Computed values

Compound	Space group	Case	Method	Remark	Result	observed
cesium gallium selenide CsGaSe₂	C2/c, No. 15	-	DFT (r2SCAN)	-	heat of formation -1.2 eV/atom	-
intermetallic InZrCu₄	F4̄3m, No. 216	-	hybrid DFT (HSE06)	doubtful: it includes the strain energy of another functional's geometry	heat of formation -0.1 eV/atom	-
C2 N3 Ti5	Immm, No. 71	+3% equibiaxial strain in (001), other strain components zero	hybrid DFT (HSE06)	-	electronic density of states near the Fermi level (within about 0.2 eV) 0.287 states/eV per atom; strain-induced change in total energy 37.02 meV per atom; average in-plane normal stress (+ tensile, − compressive) 19.38 GPa	-
ordered Ca₂IrNiAl₀.₅Ga₀.₅	C2, No. 5	-	MACE-MPA-0 (machine-learned potential)	-	GH 36.78 GPa; aggregate Young's modulus Y (VRH) 93.96 GPa; Hill-averaged Poisson ratio 0.277; isotropic aggregate VP 4.385 km s⁻¹; shear sound speed (polycrystalline) 2.434 km s⁻¹; ΘD (elastic) 295.9 K	-
Sr3Sc2O7	I4/mmm	-	SOGGA	-	average volume per atom 14 Å³ per atom	-
C₉H₃I₂NO₂S	C2/c, No. 15	-	r²SCAN+D4	-	harmonic mean of the directional hole effective masses 3.788 m_0	-
Hf4SnS7Se3	P3m1	-	rev-vdW-DF2	-	harmonic mean of the directional hole effective masses 0.310 m_0	-
Na2O8IBr	I-4m2	-	DFT (LDA)	doubtful: it includes the strain energy of another functional's geometry	heat of formation -0.5 eV/atom	-
titanium palladium silicide TiPdSi	Pnma, No. 62	-	DFT (r2SCAN)	-	average volume per atom 15 Å³ per atom	-
VFe2C	Pna21	-0.75% uniaxial strain along [100]	DFT (r2SCAN)	doubtful	average volume per atom 10 Å³ per atom	-
calcium copper fluoride Ca₂CuF₈	C2/m, No. 12	+1% biaxial strain parallel to (010)	PBEsol+DMFT	-	largest long-lived d-shell local moment in the paramagnetic state 0.853 Bohr magnetons; largest instantaneous d-shell moment m_inst 1.278 Bohr magnetons; ratio of the quasiparticle effective mass to the band mass 3.075	-
Cd2IrO4	P2/m	on the lattice of Mn2IrO4	vdW-DF-cx	-	electronic density of states near the Fermi level (within about 0.2 eV) 0.682 states/eV per atom; largest on-site spin moment 0.000 Bohr magnetons	-
intermetallic Ti₂Cr	I4/mmm, No. 139	+1.5% biaxial strain parallel to (001)	DFT (LDA)	-	electronic density of states near the Fermi level (within about 0.2 eV) 1.735 states/eV per atom; average vF 2.462 10⁵ m/s; strain-induced change in total energy 4.178 meV per atom; average in-plane normal stress (+ tensile, − compressive) 3.605 GPa	-
L21 FeCo₂Ga	-	pressurized to 4.5 GPa	DFT (r2SCAN)	-	electronic density of states near the Fermi level (within about 0.2 eV) 0.340 states/eV per atom; average vF 5.456 10⁵ m/s; DOS spin polarization near EF 7.52 %; largest on-site spin moment 2.896 Bohr magnetons	-
Cu1 Np1 O1 P1	P4/nmm, No. 129	-	DFT (r2SCAN)	doubtful: it includes the strain energy of another functional's geometry	heat of formation -1.7 eV/atom	-
C1 Ge1 Sn8	R3m, No. 160	pressurized to 0.5 GPa	PET-OMat-S (machine-learned potential)	-	average volume per atom 31 Å³ per atom	-
intermetallic IrAg₇	Fm3̄m, No. 225	pressurized to 9 GPa	DFT (r2SCAN)	-	electronic density of states near the Fermi level (within about 0.2 eV) 0.363 states/eV per atom	-
uranium bismuth telluride UBiTe	P4/nmm, No. 129	+3% equibiaxial strain in (001), other strain components zero	DFT-PBEsol	-	net magnetization 0.9 μB/atom	unstrained UBiTe (P4/nmm): saturation moment per atom = 0.7333 μB (single crystal, along c, 2 K, VSM magnetisation against field)
thallium gallium fluoride TlGaF₆	R3̄, No. 148	-1.5% biaxial strain parallel to (0001)	GLLB-SC	-	theoretical Eg^dir 5.807 eV	-
titanium ruthenium rhodium boride TiRuRhB	F4̄3m, No. 216	-	DFT-PBEsol	-	frequency of the lowest Γ-point optical mode (negative values denote imaginary frequencies) 138.9 cm^-1	-
V5W3	P4/mmm	-	RPA@r²SCAN	-	heat of formation 0.0 eV/atom	-
intermetallic Pd₃Cu₇	C2/m, No. 12	uniaxial [001] strain of -2.4%	DFT (r2SCAN)	-	electronic density of states near the Fermi level (within about 0.2 eV) 0.293 states/eV per atom; strain-induced change in total energy 4.591 meV per atom; uniaxial stress σ (positive in tension) -5.014 GPa	-
Ta2O5	C2/m	-1.2% uniaxial strain along [100]	hybrid DFT (HSE06)	-	theoretical Eg^dir 4.736 eV	unstrained Ta2O5 (Amm2): band gap = 4.0 eV (powder, diffuse reflectance)
Nb3CrC2N2	P3m1	spins alternating (0001) planes	DFT-PBEsol	-	net magnetization 0.0 μB/atom	-